Computed values

Formula & Space group & System & experimental value & Method & Remark & Largest local magnetic moment (spin contribution) [μ_B] \\
\hline
CCsO$_{3}$ & R$\bar{3}$c, rhombohedral & neutral C vacancy, supercell size: 40 atoms & - & B3LYP & - & 0.234 \\
Cm$_{3}$CdO$_{4}$ & R$\bar{3}$m, rhombohedral & - & - & PBEsol+U & - & 6.533 \\
(010)-oriented CrMnO$_{6}$Y$_{2}$ surface & P2$_{1}$/c, monoclinic & t$_{film}$ = 11.3 Å & - & r²SCAN+rVV10 & not the ground state & 3.375 \\
CrMnSb2O8 & Cmmm & - & - & r²SCAN & not the ground state & 3.485 \\
(110)-oriented Cl$_{6}$FeFr$_{2}$Na surface & Fm$\bar{3}$m, cubic & t$_{film}$ = 7.3 Å & - & r²SCAN & doubtful: the result may have an error that comes from the set-up or the analysis & 4.017 \\
V2CdCl6 & C2/m & - & - & rVV10 & not the ground state & 2.564 \\
Ba$_{2}$LaO$_{6}$Ru & P$\bar{1}$, triclinic & - & ordered moment = 1.96 μB (powder, for Ru, neutron diffraction) & LDA & not the ground state; doubtful: the moment doesn't fit the electron count, so bands are partly filled on this k-mesh & 1.849 \\
(11$\bar{2}$0)-oriented CuF$_{6}$MgNa surface & P312, trigonal & t$_{film}$ = 10.3 Å & - & HISS & doubtful: the run may have ended in a false, metastable or unconverged electronic or spin state & 1.351 \\